| formula | space group | case | theory | atomic volume [A^3/atom] | experiment |
|---|---|---|---|---|---|
| Ti3Mo3C2N4 | P3m1 | - | optB86b-vdW | 10 | - |
| Zr8CN7 | C2/m | +3.6% [100] uniaxial strain | GGA-PBE | 12 | - |
| SrCr2Ta2O9 | Aea2 | - | PBE+U | 13 | - |
| Cd3In2GeO8 | Cm | (001) biaxial strain, ε = -0.5% | SevenNet-0+D3(BJ) (machine-learned potential) | 14 | - |
| Hf3SSe5 | P3m1 | under an applied pressure of 1 GPa | PET-OMAD-S+D3(BJ) (machine-learned potential) | 22 | - |
| WSe3 | P6/mmm | at 8 GPa | SCAN | 29 | - |
| NaY2Zn8In | Pmm2 | -0.8% [001] uniaxial strain | GGA-PBE | 19 | - |
| YNiCu | Imma | - | MACE-MPA-0 (machine-learned potential) | 16 | - |
| TiW4Ru5 | P4/mmm | - | GGA-PBEsol | 14 | - |
| zinc-blende TiC | F-43m | - | SCAN | 13 | TiC (Fm-3m): volume = 10.13 Å³/atom (diffraction) |
| Ag3Zn3InSn | Pm | - | GGA-PBEsol | 18 | - |
| ordered Ge0.875Si0.125 | Cmm2 | (001) biaxial strain, ε = +2% | GGA-PBEsol | 23 | - |
| AuCuIn2O4 | C2/m | -1.6% [100] uniaxial strain | MACE-MPA-0+D3(BJ) (machine-learned potential) | 15 | - |
| HfZrSiGeO8 | I-4m2 | +1.2% biaxial strain in the (001) plane | GGA-PBE | 12 | - |
| cubic perovskite BaTiO3 | - | - | GGA-PBE | 13 | volume = 12.86 Å³/atom (diffraction) |
| Co3PdSi4 | R3 | +0.5% [0001] uniaxial strain | r²SCAN | 11 | - |
| Cd2AsBr | R3m | under an applied pressure of 2 GPa | DFT-LDA | 28 | - |
| cubic Y2O3 | Ia-3 | (001) biaxial strain, ε = -0.5% | PET-OMat-S+D3(BJ) (machine-learned potential) | 15 | unstrained Y2O3 (Ia-3): volume = 14.90 Å³/atom (295 K, diffraction) |
| Au | - | - | r²SCAN | 18 | volume = 16.96 Å³/atom (diffraction) |
| PbPdS2 | Imma | at 2 GPa | r²SCAN | 21 | - |
| MgZnGe2O6 | R3 | -1.2% [11-20] uniaxial strain | MACE-MPA-0 (machine-learned potential) | 10 | - |
| CsCl-type LiAu | - | - | PBE+D3(BJ) | 14 | - |
| Fe2PtNi5 | P4/mmm | - | PET-OMat-S (machine-learned potential) | 12 | - |
| Al2O3 | Pna21 | - | GGA-PBE | 9 | volume = 9.03 Å³/atom (diffraction) |